Calculated properties

β-gallium monosulfide, (0001) biaxial strain, ε∥ = -2.25%, ε⊥ = 0 | GW (G₀W₀@PBE) | calculated band gap 2.43 eV; vs experiment: unstrained GaS (P63/mmc): band gap = 2.5 eV
BaSrTi2O6 (P4/mmm) | r²SCAN (remark: doubtful: it includes the strain energy of another functional's geometry) | formation energy from the elements -3.45 eV/atom
KBiTi2O6 (P4/mmm, tetragonal) | GGA-PBEsol (remark: doubtful: it includes the strain energy of another functional's geometry) | formation energy from the elements -2.46 eV/atom
Ti2OTeCl2 (Pmm2, orthorhombic) | rev-vdW-DF2 | calculated density 4.184 g cm⁻³ | average distance from each atom to its closest neighbor 2.334 angstrom | cell length a 3.328 angstrom | length of lattice vector b 4.943 angstrom | c-axis length 7.484 angstrom | ⟨dNN⟩ (Ti site, 2-fold coordination) 2.169 angstrom
alpha-cristobalite silicon dioxide (P41212, tetragonal), +2.4% axial strain in the [100] direction | PBE0@PBE | calculated minimum direct energy gap 8.106 eV; vs experiment: unstrained SiO2 (P42/mnm): optical gap = 8.75 eV (single crystal, 290 K, optical absorption threshold)
iridium sesquiselenide (Pbcn, orthorhombic), (001) biaxial strain, ε∥ = +3%, ε⊥ = 0 | GGA-PBE | calculated band gap 0.00 eV
NaGa2 (I4/mmm, tetragonal) | GGA-PBEsol | bulk modulus 37 GPa
zinc-blende InP (F-43m), -1.5% biaxial strain in the (001) plane | PBE+D3(BJ) | calculated band gap 0.58 eV; vs experiment: unstrained InP (F-43m): band gap = 1.35 eV (300 K)
PtAgCu2 (P2/m) | SevenNet-0 (machine-learned potential) | formation energy from the elements -0.01 eV/atom
aluminium niobate (Cmmm, orthorhombic), biaxial ε∥ = +1.6%, (010) plane | GW (G₀W₀@PBE) | calculated minimum direct energy gap 2.889 eV
2H-elemental silver, -0.5% axial strain in the [0001] direction | LDA | V/N 16.3 Å3/atom; vs experiment: unstrained Ag (P63/mmc): volume = 17.81 Å³/atom (diffraction)
SiGeP2O (P21) | GGA-PBEsol | direction-averaged hole mass mh (harmonic mean) 0.648 mₑ
ordered AlP0.5As0.5 (R3m, rhombohedral) | PBE+D3(BJ) | aggregate shear-wave velocity VS 3.768 km/s | Debye temperature from elastic wave velocities 446.9 K
Ta3Ti2V2C7 (R-3m, rhombohedral) | GGA-PBE (remark: doubtful: it includes the strain energy of another functional's geometry) | formation energy from the elements -0.71 eV/atom
zinc-blende cadmium(II) sulfide, biaxial ε∥ = -0.75%, (110) plane | GGA-PBEsol | direction-averaged hole mass mh (harmonic mean) 0.272 mₑ | strain energy 0.917 meV per atom | average of the two in-plane principal stresses (tension taken as positive) -0.669 GPa; vs experiment: unstrained CdS (phase not stated): hole mass = 0.8 m_e (weighted average)
Na4AsF (R-3m, rhombohedral) | GGA-PBEsol | V/N 20.3 Å3/atom